ZrAu (P4/nmm) / DFT (LDA) / mean atomic volume: 18.9 Å³ per atom
Pd2Co3In3 (P-62m) / DFT-PBEsol / mean atomic volume: 16.0 Å³ per atom
rhombohedral MgO3Si (R32, rhombohedral) / DFT (LDA) / mean atomic volume: 8.5 Å³ per atom [expt.: MgO3Si (Pbca): volume 10.39 Å³/atom (diffraction)]
cubic Ir7Mo (Fm-3m, cubic) / DFT-PBEsol / mean atomic volume: 14.1 Å³ per atom
tetragonal BaCa2OSb2Sr (I4mm, tetragonal), -2.4% biaxial strain in the (001) plane / SevenNet-0 (machine-learned potential) / mean atomic volume: 29.5 Å³ per atom
Cu / EAM (force field) / mean atomic volume: 11.8 Å³ per atom [expt.: volume 11.81 Å³/atom (diffraction)]
trigonal Cl6CsSnY (P312, trigonal), -1.5% biaxial strain in the (0001) plane / r2SCAN+SOC / mean atomic volume: 37.8 Å³ per atom
Ge2BiAsSe5 (Cm) / DFT-r2SCAN / mean atomic volume: 27.0 Å³ per atom
tetragonal Cu4Hg (I4/m, tetragonal), +1% uniaxial strain along [110] / DFT-r2SCAN / mean atomic volume: 13.3 Å³ per atom
rhombohedral Cl6NiPt (R-3, rhombohedral) / DFT-r2SCAN / mean atomic volume: 20.6 Å³ per atom
SrLaPd2As2 (C2/m) / BEEF-vdW / mean atomic volume: 23.8 Å³ per atom
α-cristobalite GeO2 (P4_12_12, tetragonal) / r2SCAN+rVV10 / mean atomic volume: 14.0 Å³ per atom [expt.: GeO2 (P42/mnm): volume 9.22 Å³/atom (diffraction)]
trigonal Hf2S3Se5Zr2 (P3m1, trigonal), +3% biaxial strain in the (0001) plane / r2SCAN+D3(BJ) / mean atomic volume: 25.4 Å³ per atom
monoclinic SSeSi (C2/m, monoclinic) / SevenNet-0+D3(BJ) (machine-learned potential) / mean atomic volume: 25.2 Å³ per atom
ReB2-type B2Ru / DFT-r2SCAN / mean atomic volume: 8.9 Å³ per atom [expt.: B2Ru (Pmmn): volume 8.97 Å³/atom (diffraction)]
orthorhombic CGe5Si2 (Cmm2, orthorhombic), at 16 GPa / DFT-PBEsol / mean atomic volume: 16.4 Å³ per atom
Ta3NbCo4Ge4 (P-43m), +0.5% uniaxial strain along [110] / DFT-PBEsol / mean atomic volume: 15.0 Å³ per atom
orthorhombic CaSe3Sn (Pnma, orthorhombic) / r2SCAN+D3(BJ) / mean atomic volume: 25.4 Å³ per atom
tetragonal LaRuSi3 (I4mm, tetragonal) / vdW-DF2 / mean atomic volume: 19.8 Å³ per atom
cubic Au7Ni (Fm-3m, cubic) / DFT-HSE06 / mean atomic volume: 16.8 Å³ per atom
Ba2CdB2O6 (C2/m), +3% uniaxial strain along [010] / DFT-PBEsol / mean atomic volume: 13.5 Å³ per atom
rhombohedral Ga4InP5 (R3m, rhombohedral) / DFT (LDA) / mean atomic volume: 20.6 Å³ per atom
orthorhombic Hf2O6PbSr (Imm2, orthorhombic), +2% uniaxial strain along [001] / MACE-MPA-0 (machine-learned potential) / mean atomic volume: 14.2 Å³ per atom
tetragonal Ga6HfZr (P4/mmm, tetragonal) / MS2 / mean atomic volume: 16.7 Å³ per atom